DFT results

## rhombohedral Bi2 F4 O1 [R-3m]
HSE06 results
calculated least direct gap: 5.26 eV

## monoclinic Be2 S5 Zn3 [P2_1]
HSE06 results
formation energy: -1.0 eV per atom

## hexagonal Ga1 N3 V4 [P6_3/mmc]
LDA results
shear modulus: 169 GPa
Young's modulus: 424 GPa

## tetragonal C1 Mg1 Pa1 Sb1 [P4/nmm]
r2SCAN results
volume: 21 Å³ per atom

## spinel CdIn2Se4, temperature: 300
r2SCAN+rVV10 results
lattice thermal conductivity in its best direction at 300 K by the Boltzmann equation in r2SCAN: 2.84 W/(m K)
mean lattice thermal conductivity with one isotope of each element at 300 K by the Boltzmann equation in r2SCAN: 2.85 W/(m K)
share of the heat-carrying phonons' scattering that is by four-phonon collisions at 300 K by the Boltzmann equation in r2SCAN: 9.9 %
free path beyond which half of the heat is carried at 300 K by the Boltzmann equation in r2SCAN: 81.1 nm
lattice thermal conductivity along a at 300 K by the Boltzmann equation in r2SCAN: 2.84 W/(m K)
lattice thermal conductivity along b at 300 K by the Boltzmann equation in r2SCAN: 2.84 W/(m K)

## rhombohedral Ca5 Rh1 Sm2 [R-3m], wavelength: 633, thickness: 10
PBEsol results
mean absorption of a small sphere in water from 400 to 700 nm: 36.0 μm² per μm³
mean absorption of a small sphere in water from 700 to 1350 nm: 7.7 μm² per μm³
mean ε2 of the transitions between bands from 800 to 2500 nm: 24.7

## orthorhombic Ba2 Se3 Zn1 (101) surface [Pnma]
r2SCAN+rVV10 results
surface energy: 0.6 J/m²

## monoclinic Se1 Te8 [C2], temperature: 300, bands: hse06, carriers: holes, doping: 19
phonons at Γ and the response to a field (r2SCAN) results
static permittivity, as AMSET was given it: 24.0
polar phonon's effective energy: 12 meV

## monoclinic Bi2 O11 Ti4 [C2/c]
r2SCAN results
volume: 12 Å³ per atom
lab value: volume 12.19 Å³/atom (diffraction)

## orthorhombic O3 Th1 V1 [Pnma]
r2SCAN+U results
density: 8.69 g/cm³
energy above competing phases: 85 meV/atom

## Pb7Bi4Se13 [C2/m]
HSE06 with spin-orbit coupling where it matters, at 300 K results
density-of-states mass of the electrons in HSE06: 0.24 mₑ

## monoclinic Ca1 Ge1 Li2 Sn1 Te4 [Cm]
r2SCANh results
volume: 28 Å³ per atom

## rhombohedral Ge7 S3 Sn6 Te10 [R3]
r2SCAN+rVV10 results
magnetic moment: 0.0 μB per atom

## hexagonal As2 Ta1 W1 (10-11) surface [P-6m2]
r2SCAN+rVV10 results
surface energy: 2.0 J/m²

## tetragonal Al3 Ru1 (116) surface [I4/mmm]
r2SCAN results
work function: 4.4 eV

## Li63Al8N8 [P3m1]
r2SCAN, from the optical spectrum results
plasma energy of the free electrons: 4.98 eV

## hexagonal CH [P6_3/mmc]
r2SCAN+rVV10 results
density: 1.60 g/cm³
energy above competing phases: 43 meV/atom
cohesive energy: 5.14 eV/atom

## cubic ordered Hg0.25Cd0.75 [Pm-3m]
G0W0@r2SCAN results
lifetime of electrons at 2 eV by G0W0: 13.6 fs
inelastic mean free path of electrons at 2 eV by G0W0: 22.6 nm
inelastic mean free path of electrons at 5 eV by G0W0: 4.7 nm
lifetime of holes at 2 eV by G0W0: 9.9 fs
inelastic mean free path of holes at 2 eV by G0W0: 13.4 nm

## tetragonal Be4 Hg1 Te5 [I-4m2]
r2SCAN results
density: 5.83 g/cm³
energy above competing phases: 37 meV/atom
cohesive energy: 3.08 eV/atom

## Sr2AgHg2(AsO4)3 [I41/acd]
r2SCAN results
magnetic moment: 0.0 μB per atom

## trigonal Bi1 Co2 K1 Sb2 Ta2 [P3m1]
r2SCAN results
bulk modulus: 68 GPa

## monoclinic Br8 Mn4 Pb3 S4 Sr1 [Pm]
r2SCAN+U+rVV10 results
largest atomic moment: 4.43 μB
magnetisation: 0.00 T
lead of parallel spins over the best other order: -12 meV per magnetic atom

## cubic In1 Nb1 Ru2 [Fm-3m]
r2SCAN+rVV10 results
shear modulus: 115 GPa
Young's modulus: 297 GPa

## rhombohedral Ga3 O7 V1 [R3m]
Boltzmann equation in r2SCAN results
share of the lattice thermal conductivity that is tunnelling between modes at 300 K by the Boltzmann equation in r2SCAN: 11.28 %
ratio of the lattice thermal conductivity in r2SCAN at 300 K in the best direction to that in the worst: 1.1
lattice thermal conductivity in r2SCAN at 300 K in the worst direction: 3.92 W/(m K)
mean width of the phonons, as a share of their frequency, in r2SCAN at 300 K: 3.9 %
mean lattice thermal conductivity at 300 K by the Boltzmann equation in r2SCAN: 4.14 W/(m K)